Simulation summary

Calculations on CdSeO3 [Pnma] with DFT-LDA yield a formation energy of -1.21 eV per atom. When CdSeO3 (phase not stated) is measured, the formation enthalpy is -137.5 kcal/mol (298 K).
Calculations on α-TiCl3 [R-3] with PBE+D3(BJ) yield a formation energy of -1.72 eV per atom. Measurements on it find a formation enthalpy of -711.3 kJ/mol (powder, 298.15 K, heats of solution in aqueous hydrofluoric acid).
Calculations on ScAl2N3 [Cm] with PET-OMAD-S+D3(BJ) (machine-learned potential) yield a formation energy of -1.60 eV per atom.
With PET-OMat-S (machine-learned potential), we obtain for ZnSiCS [R3m] a formation energy of -0.16 eV per atom.
With rSCAN, we obtain for NbVMoO8 [#8] (remark: doubtful: it includes the strain energy of another functional's geometry) a formation energy of -2.40 eV per atom.
With MACE-MPA-0 (machine-learned potential), we obtain for GaAl3O6 [#148] a formation energy of -2.87 eV per atom.
With RPBE, we obtain for TaNb3O8 [#65] (remark: doubtful: it includes the strain energy of another functional's geometry) a formation energy of -2.40 eV per atom.
Calculations on Ge5SiN8 [I-4] with GGA-PBEsol (remark: doubtful: it includes the strain energy of another functional's geometry) yield a formation energy of -0.26 eV per atom.
With r²SCAN, we obtain for Sc2Si3N4O3 [#113] (remark: doubtful: it includes the strain energy of another functional's geometry) a formation energy of -2.21 eV per atom.
With RPBE, we obtain for Sc3Ta3Ga2N2 [Amm2] (remark: doubtful: it includes the strain energy of another functional's geometry) a formation energy of -0.81 eV per atom.
With GGA-PBE, we obtain for TaWMoAs2P [Cm] a formation energy of -0.32 eV per atom.
Calculations on HfTiSe4 [#12] with rVV10 yield a formation energy of -1.17 eV per atom.